r2SCAN predicts that tetragonal double perovskite Sr2GaSbO6 has a volume of 12.2 Å³ per atom.
PBEsol gives rhombohedral cadmium(II) telluride (space group R3m) a volume of 34.2 Å³ per atom. In experiments on CdTe (F-43m), the volume is 34.01 Å³/atom (diffraction).
PBEsol predicts that rhombohedral LuCuO2 (space group R-3m) has a volume of 14.4 Å³ per atom.
PBEsol predicts that monoclinic InAl2GaAsBi3 (space group Pm) has a volume of 30.8 Å³ per atom.
r2SCAN predicts that tetragonal ordered Mg0.5Hg0.25Zn0.25S (space group I-42m) has a volume of 22.6 Å³ per atom.
r2SCAN predicts that orthorhombic ordered CaMgAu2Al0.5Ga0.5 (space group C222) (biaxially strained by -3% in the (010) plane) has a volume of 20.5 Å³ per atom.
r2SCAN predicts that orthorhombic ordered In0.8Ga0.2As0.2Sb0.8 (space group Imm2) (external pressure of 1.5 GPa) has a volume of 31.6 Å³ per atom.
SevenNet-0 (machine-learned potential) gives orthorhombic Sr2TaNO3 (space group Cmcm) a volume of 15.2 Å³ per atom.
LDA gives RhPd (space group P4/mmm) a volume of 13.7 Å³ per atom.
r2SCAN gives orthorhombic Rb4IBr3F4 (space group Amm2) a volume of 27.7 Å³ per atom.
SevenNet-0 (machine-learned potential) predicts that tetragonal SrPd2SiSb (space group I4mm) has a volume of 21.4 Å³ per atom.
r2SCAN gives trigonal ordered Si0.5Ge0.25Sn0.25 (space group P3m1) (external pressure of 1 GPa) a volume of 23.7 Å³ per atom.